According to DFT-LDA, ordered PtS0.75Se1.25 in P3m1 (ε_biax = -2.4% in the (0001) plane, all other strains zero) has a DOS near E_F (about ±0.4 eV) of 0.230 states/eV per atom. At the rev-vdW-DF2 level, TaPt3SSe7 in P3m1 shows a formation energy per atom of -0.49 eV/atom. At the DFT-LDA level, ordered Cd0.5Hg0.5Se in P-4m2 (at 4 GPa) shows a unit cell dimension a of 4.197 angstrom, a c-axis lattice parameter of 5.903 angstrom, a ρ_calc of 7.521 g/cm3, an average distance from each atom to its closest neighbor of 2.560 angstrom, a minimum first-shell distance around Cd of 2.554 angstrom and a longest center-to-vertex distance in the Cd coordination polyhedron of 2.554 angstrom. According to DFT-LDA, SnO2 in P6222 has a ρ_calc of 3.759 g/cm3, an average distance from each atom to its closest neighbor of 1.920 angstrom, a unit cell dimension a of 5.928 angstrom, a c-axis lattice parameter of 6.564 angstrom and an average of the 4 shortest interatomic distances from the Sn site of 1.920 angstrom. In experiments on SnO2 (cassiterite, P42/mnm), the density is 7.02 g/cm³. At the HSE06@PBE level, In3GaP4 in Cm (+1% biaxial strain in the (100) plane) shows a computed smallest valence-to-conduction band gap at the same k-point of 1.072 eV. As measured, In0.75Ga0.25P (P63mc) has a band gap of 1.6 eV (nanostructure, 10 K, photoluminescence assigned to band-to-band emission). According to GGA-PBEsol, ordered Mg0.5Zn0.5Se in P3m1 has a C13 of 36.75 GPa, a C33 of 96.20 GPa and a C44 of 15.21 GPa. At the GGA-PBE level, ordered CdSe0.5Te0.5 in R3m (ε_biax = +3% in the (0001) plane, all other strains zero) shows a strain energy of 14.37 meV per atom and an average in-plane stress (tensile positive) of 2.373 GPa. According to RPBE, Pt3Cd3Ga2 in Pmm2 (at 8 GPa) has a DOS near E_F (about ±0.2 eV) of 0.329 states/eV per atom. At the GGA-PBEsol level, Pb2SSe in P4/nmm shows a volume per atom of 26.9 Å^3/atom. According to GGA-PBEsol, HfNbTi2Si4 in Pmmm (under biaxial strain of +1.5% in the (100) plane) has a unit cell dimension a of 3.573 angstrom, a b-axis lattice constant of 4.523 angstrom, a c-axis lattice parameter of 7.685 angstrom, a ρ_calc of 6.411 g/cm3, an average distance from each atom to its closest neighbor of 2.597 angstrom and a minimum first-shell distance around Hf of 2.691 angstrom. At the GGA-PBE level, Ta2WMoP4 in Pm shows a volume per atom of 15.5 Å^3/atom. According to SevenNet-l3i5 (machine-learned potential), MnPt2CoB2 in Cm (ε_biax = +3.6% in the (001) plane, all other strains zero) has a strain energy of 32.12 meV per atom and an average in-plane stress (tensile positive) of 10.98 GPa. According to GGA-PBEsol, NiAl2 in P-3m1 has a unit cell dimension a of 2.783 angstrom, a c-axis lattice parameter of 6.063 angstrom, a ρ_calc of 4.600 g/cm3 and an average distance from each atom to its closest neighbor of 2.455 angstrom. At the Stillinger-Weber (force field) level, Hg2SeTe in P3m1 shows a relative total energy (P-4m2 phase taken as zero) of 4.98 meV per atom. According to rev-vdW-DF2, SnSeTe in P63mc (same cell size and shape as MoSeTe) has a DOS near E_F (about ±0.2 eV) of 0.680 states/eV per atom. According to AM05, Cd2Au in I4/mcm has a DOS near E_F (about ±0.2 eV) of 0.345 states/eV per atom. According to GGA-PBE, SrPbTi2O6 in I-42m (uniaxially strained by +3% along [001]) has a unit cell dimension a of 5.530 angstrom, a c-axis lattice parameter of 8.158 angstrom, a ρ_calc of 6.476 g/cm3, an average distance from each atom to its closest neighbor of 2.125 angstrom, a minimum first-shell distance around Sr of 2.678 angstrom and a longest center-to-vertex distance in the Sr coordination polyhedron of 2.980 angstrom. At the rev-vdW-DF2 level, Sn4C3Ge in P3m1 shows a volume per atom of 19.0 Å^3/atom. At the DFT-LDA level, TiSi2O6 in C222 (under biaxial strain of -2.4% in the (100) plane) shows an electron band mass of 2.67 m₀. At the r²SCAN level, ThCu2Ge2 in I4/mmm (same cell size and shape as ThPt2Ge2) shows a DOS near E_F (about ±0.2 eV) of 0.275 states/eV per atom. At the SCAN level, ScIn3N4 in Pm-3m (-4.5% biaxial strain in the (001) plane) shows a strain energy of 64.36 meV per atom and an average in-plane stress (tensile positive) of -20.27 GPa. According to PBE+D3(BJ), ordered SnS1.5Se0.5 in P3m1 (under biaxial strain of -2% in the (0001) plane) (remark: doubtful: the gap is so narrow that the bands may be crossed or inverted) has a computed band-gap energy of 0.11 eV. At the MS2 level, TaMoC2 in R-3m (at 9 GPa) shows a DOS near E_F (about ±0.2 eV) of 0.431 states/eV per atom and an avg. Fermi velocity v_F of 5.942 10⁵ m/s. According to GGA-PBEsol, K2VNbO6 in Pm (remark: doubtful) has an electron band mass of 0.60 m₀.